First-principles data

crystal	symmetry	expt.	method	bulk modulus [GPa]
WTiO4	Cmmm	-	LDA	275
ordered AlAs0.5Sb0.5	R3m	-	SevenNet-0 (machine-learned potential)	55
Sc3GaC	Pm-3m	-	PET-OMat-S (machine-learned potential)	98
zinc-blende gallium(III) nitride	F-43m	GaN (hexagonal, P63mc): bulk modulus = 193 GPa (Voigt average of measured single-crystal stiffnesses)	PBE	170
Fe5Co2Pd3	P4/mmm	-	MACE-MPA-0 (machine-learned potential)	163
TiTaAl2	Cmmm	-	MACE-MPA-0 (machine-learned potential)	157
chalcopyrite magnesium silicon nitride	I-42d	MgSiN2 (Pna21): bulk modulus = 184 GPa (powder)	revPBE+D3	175
MoCo4Ni3	P-4m2	-	MACE-MPA-0 (machine-learned potential)	215
cubic strontium hafnate	-	-	LDA	190
cubic Laves phase LaAl2	Fd-3m	bulk modulus = 69 GPa	PBEsol	72
La3Mg	Pm-3m	-	PBEsol	34
ordered Zn0.875Mg0.125	P-6m2	-	PET-OMat-S (machine-learned potential)	65
KPb2Br5	I4/mcm	-	PET-OMat-S (machine-learned potential)	13
GeSbSe	Pnna	-	PET-OMAD-S+D3(BJ) (machine-learned potential)	33
L12 ZrIr3	-	-	MACE-MPA-0 (machine-learned potential)	273
disilicon carbide	Fd-3m	-	PET-OMat-S (machine-learned potential)	101